- C3H6N8 (space group P-1, #2), +2% isotropic strain within the (001) plane: r²SCAN+D4 volume 9 Å³/atom [measured: unstrained C3H6N8 (P-1): volume 8.57 Å³/atom (150 K, diffraction)]
- SnGeSTe (space group Pm, #6), -1.5% [010] uniaxial strain: TPSS calculated smallest direct gap 0.787 eV